Calculated properties

Compound	Space group	System	lab value	Method	Calculated E$_g$ [eV]
alpha-PbO2-type SnO$_2$	-	-2.4% uniaxial strain along [001]	SnO2 (Pbcn): band gap = 3.74 eV (film, optical transmission)	DFT-LDA	1.40
Ga$_2$Te$_5$	I4/m	+1.12% shear strain between [001] and [100]	Ga2Te5 (I4/m): smallest direct gap = 1.36 eV (film, optical absorption corrected for scattering)	SCAN	1.17
TiNb$_2$WC$_4$	R3m	-	-	HSE06 hybrid DFT	0.00
MgTiO$_3$	Cmcm	on the lattice of MgSiO3	unstrained MgTiO3 (R-3): band gap = 3.7 eV (298 K)	TPSS	1.61
C$_4$H$_6$Cl$_{10}$Si$_4$	P$\bar{1}$	at 2 GPa	-	HSE06+D3(BJ)	6.35
FeSn$_2$	Fddd	-	-	HSEsol	0.00
Tl$_2$PdHg$_2$Cl$_8$	C2/m	-	-	HSE06 hybrid DFT	2.92
Ta$_3$Zr$_2$Fe$_2$	C2/m	+1.2% biaxial strain in the (001) plane	-	vdW-DF2	0.00